DFT results

Task: estimate the MGGAC result for In4S4TeSe [C2/m].
Answer: mh* (harmonic average over directions) 0.400 m_e

Task: estimate the HSE result for SrPdP [I41md].
Answer: computed band-gap energy 0.00 eV

Task: estimate the HSE result for BaGa2Te4 [Cccm].
Answer: computed lowest direct band-gap energy E_dir 1.433 eV

Task: estimate the HSE result for K2Au2I3Cl [Cm] (remark: doubtful: it includes the strain energy of another functional's geometry).
Answer: mixing energy relative to KAuCl2 and KAuI2 in the R-3m structure 6.454 meV/atom

Task: estimate the MS-PBEl result for MAX-phase V2CGe (applied [1-100]–[11-20] shear of +2.25%).
Answer: density of states within about 0.2 eV of the Fermi energy 0.587 states/eV per atom

Q: What does r²SCAN give for CdHg4Zn3S8 [R3m]?
A: The frequency of the lowest Γ-point optical mode (negative values denote imaginary frequencies) is 15.85 cm^-1, the mean κ_lat (T = 300 K) is 0.939 W/m·K, the lattice thermal conductivity perpendicular to the c axis at 300 K is 1.109 W/m·K, the κL along the c axis at 300 K is 0.597 W/m·K and the direction-averaged lattice contribution to the thermal conductivity at 300 K with every element isotopically pure is 0.948 W/m·K.

In the lab, Hf3N4 (I-43d) shows a band gap of 2.05 eV (soft X-ray absorption and emission spectroscopy).
Task: estimate the DD-r2SCANH result for spinel Hf3N4.
Answer: computed lowest direct band-gap energy E_dir 2.149 eV

Task: estimate the HSE06+D3(BJ) result for Hf3Se2 [I4/mmm] (under uniaxial strain of +1.5% in the [110] direction, other dimensions fixed) (remark: without LO-TO splitting).
Answer: highest Γ-point phonon frequency 218 cm^-1

Task: estimate the GGA-PBEsol result for AcCuOTe [P4/nmm] (ε_biax = +2% in the (001) plane, all other strains zero) (remark: doubtful).
Answer: average ε∞ 8.623 and direction-averaged n(0) 2.936

Q: What does HSE give for Sc2PtAg [P4/mmm] (remark: doubtful: it includes the strain energy of another functional's geometry)?
A: The formation enthalpy is -0.86 eV per atom.

Task: estimate the r2SCAN+D3(BJ) result for InAl2SeS2 [C2/m].
Answer: computed band-gap energy 1.86 eV

Q: What does r²SCAN give for Zr5Zn [P4/mmm]?
A: The volume is 21.8 Å³/atom.

Q: What does DFT-LDA give for CaZrP2O8 [P-3m1]?
A: The formation enthalpy is -3.10 eV per atom.

Q: What does GGA-PBEsol give for VTi3Si2Ge2 [Pm] (in the ZrTi3Si2Ge2 lattice)?
A: The electron-phonon resistivity at 300 K is 54.1 μΩ·cm.

Q: What does MACE-MPA-0 (machine-learned potential) give for MgAg2SnTe4 [I-4] (under uniaxial strain of +2.4% in the [100] direction, other dimensions fixed)?
A: The strain energy Es is 2.503 meV/atom and the uniaxial stress (tension positive) is 0.954 GPa.

Q: What does HSE give for Hf2V3Cr [R-3m]?
A: The density of states within about 0.2 eV of the Fermi energy is 0.715 states/eV per atom.